Computed values

Within GGA-PBEsol, CuLi<sub>2</sub>PS<sub>4</sub> (I-42m) is found to have a hole mass (harmonic mean over directions) of 2.022 m_e. Within HSE, SnZnCdMgS<sub>4</sub> (I-4) is found to have a calculated band gap of 1.66 eV. Kr (Fm-3m) ((111) biaxial strain, ε = +3%) was studied in r²SCAN+D3(BJ), where its volume equals 48.5 Å³/atom. ordered Fe<sub>2</sub>Ga<sub>0.5</sub>Al<sub>2.5</sub> (P4/mmm) (non-spin-polarized) was studied in optB86b-vdW, where its density of states within about 0.4 eV of the Fermi level equals 0.923 states/eV per atom. ordered CuI<sub>0.75</sub>Cl<sub>0.25</sub> (P-43m) ((001) biaxial strain, ε = -1.5%) was studied in B3PW91 (remark: doubtful: differences from other cells or methods may come from unequal k-meshes, smearings or other settings), where its calculated smallest direct gap equals 2.597 eV. Within r²SCAN, Ti<sub>5</sub>TaSb<sub>2</sub> (titanium tantalum antimonide) (P-4m2) (-1% [001] uniaxial strain) is found to have a volume of 17.7 Å³/atom. Within r²SCAN+D4, demicheleite-(Cl) (BiSCl) (Pnma) is found to have a hole mass (harmonic mean over directions) of 0.821 m_e. Within HSE, Ta<sub>2</sub>VO<sub>6</sub> (tantalum vanadium oxide) (P4<sub>2</sub>/mnm) (remark: not the ground state) is found to have an onset of strong absorption (10 per μm) of 1.618 eV, a reflectance at 589 nm of 27.41 %, a refractive index at 589 nm of 2.653, an extinction coefficient at 589 nm of 1.129, a refractive index at 193 nm of 2.394 and an extinction coefficient at 193 nm of 1.202. Within HSE06+D3(BJ), Br (I4/mmm) is found to have a density of states within about 0.2 eV of the Fermi level of 0.330 states/eV per atom and a mean Fermi velocity of 16.61 10⁵ m/s. Within rev-vdW-DF2, Nb4Ru4CN3 (P-1) (remark: doubtful: it includes the strain energy of another functional's geometry) is found to have an energy relative to the I4mm order of -6.013 meV/atom. Within HSE06+BSE, Ca2Nb2O7 (C2/m) is found to have a binding energy of the lowest direct exciton of 1.790 eV, an energy of the lowest bright exciton of 4.196 eV and a refractive index at 589 nm with excitons of 1.932. As measured, Ca2Nb2O7 (phase not stated) has a refractive index of 1.97 (single crystal, least principal value). Within r²SCAN, BaLa<sub>2</sub>Mn<sub>2</sub>O<sub>7</sub> (barium lanthanum manganese oxide) (Cmcm) is found to have a largest spin moment on one atom of 3.810 μB. Within N12, MnRh<sub>2</sub>Ga intermetallic (Fm-3m) (collinear uudd ordering) is found to have a net moment of 0.00 μB/atom. Within MACE-MPA-0 (machine-learned potential), ZrSnSi4CGe5 (R3) (remark: doubtful: it relaxed to a cell whose proportions differ from the given one's by over 8%) is found to have a volume of 19.4 Å³/atom. Within r²SCAN, ordered In<sub>0.8</sub>Al<sub>0.2</sub>P<sub>0.8</sub>Sb<sub>0.2</sub> (Imm2) ((001) biaxial strain, ε = +1.5%) is found to have a median energy of the optical transitions of 4.203 eV, an energy relative to the unstrained cell of 3.296 meV/atom and a mean in-plane stress, positive in tension of 1.328 GPa. Within r²SCAN, V<sub>2</sub>B (vanadium boride) (I4/mcm) (under an applied pressure of 5 GPa) is found to have a density of states within about 0.2 eV of the Fermi level of 0.558 states/eV per atom. Within optPBE-vdW, ordered Hf<sub>0.5</sub>Ti<sub>0.5</sub>SnS<sub>4</sub> (C2/m) ((001) biaxial strain, ε = +3.6%) is found to have an energy relative to the unstrained cell of 15.19 meV/atom and a mean in-plane stress, positive in tension of 2.842 GPa. Within GLLB-SC, beta-tridymite SiO<sub>2</sub> (P6<sub>3</sub>/mmc) is found to have a mean electron mass of 0.62 m_e. In experiments on SiO2 (amorphous), the electron mass is 0.5 m_e (film, tunnelling effective mass, thermally grown thin oxide, Fowler-Nordheim tunnelling). MoTiY<sub>2</sub>CSi<sub>2</sub> (P1) was studied in MACE-MPA-0 (machine-learned potential), where its energy of formation equals -0.64 eV/atom. Within SCAN, Cu<sub>2</sub>GeS<sub>3</sub> (Cm) (Cm-ordered) (remark: doubtful: it includes the strain energy of another functional's geometry) is found to have an energy of formation of -0.34 eV/atom. As measured, Cu2GeS3 (Cc) has a formation enthalpy of -213.7 kJ/mol (298 K, EMF with Cu4RbCl3I2 solid electrolyte). Within r²SCAN, a sheet of InS (indium sulfide) is found to have a mean distance to the nearest neighbour of 2.527 Å, a height between the outermost atoms of 5.141 Å, a lattice constant a of 3.880 Å and a mean distance from the S site to its 3 nearest neighbours of 2.527 Å. Within HSE, a sheet of CrCoS<sub>2</sub>Br<sub>2</sub> (uniaxially strained by +2% along a shortest lattice vector, transverse dimensions unchanged) is found to have a net moment of 0.50 μB/atom. TiFeNiGa (F-43m) was studied in PET-OMat-S (machine-learned potential) (remark: not the ground state), where its longitudinal speed of sound in a polycrystal equals 5.471 km/s, its transverse speed of sound in a polycrystal equals 2.458 km/s and its elastic Debye temperature equals 355.0 K. Au4CuSn4 (I-42m) was studied in r²SCAN, where its density of states within about 0.2 eV of the Fermi level equals 0.429 states/eV per atom. Within PET-OMat-S (machine-learned potential), Sr<sub>2</sub>CoPd<sub>3</sub>Ge<sub>4</sub> (strontium cobalt palladium germanide) (P-4m2) (remark: without LO-TO splitting) is found to have a top optical phonon of 224 cm-1. FeCoPd<sub>6</sub> intermetallic (P4/mmm) ((001) biaxial strain, ε = -0.75%) was studied in GGA-PBEsol, where its net moment equals 0.89 μB/atom. Within r²SCAN, Ba<sub>2</sub>Pd<sub>6</sub>GaAs (barium palladium gallium arsenide) (R-3m) is found to have a density of 8.014 g/cm³, a mean distance to the nearest neighbour of 2.621 Å, a lattice constant a of 6.667 Å, a lattice constant c of 17.08 Å and a mean distance from the Ga site to its 6 nearest neighbours of 2.505 Å. Within GGA-PBEsol, AgCNS (C2/c) (-1.5% biaxial strain in the (100) plane, other dimensions held) is found to have an energy relative to the unstrained cell of 1.634 meV/atom and a mean in-plane stress, positive in tension of -0.862 GPa. FeNi<sub>2</sub>Ga intermetallic (P4/mmm) was studied in rVV10, where its calculated band gap equals 0.00 eV. VMo3S7Se (P3m1) (on the lattice of TaMo3S7Se) was studied in SOGGA, where its density of states within about 0.4 eV of the Fermi level equals 0.167 states/eV per atom, its spin polarisation near the Fermi level equals -20.01 % and its largest spin moment on one atom equals 0.689 μB. Within GGA-PBEsol, Mg<sub>4</sub>In<sub>4</sub>Ge (magnesium indium germanide) (Cm) is found to have a volume of 22.2 Å³/atom. Ir<sub>3</sub>Co<sub>4</sub> intermetallic (Immm) (under an applied pressure of 6 GPa) was studied in PBEsol+DMFT, where its calculated band gap equals 0.00 eV.